wurtzite BN, -1.5% uniaxial strain along [0001] by DFT (r2SCAN) (remark: without LO-TO splitting) → maximum zone-center phonon frequency (no LO-TO splitting) 1156 1/cm; vs measured: unstrained BN (hexagonal, P63/mmc): highest zone-centre phonon = 1370 cm⁻¹ (Lorentz oscillator parameters from literature infrared data)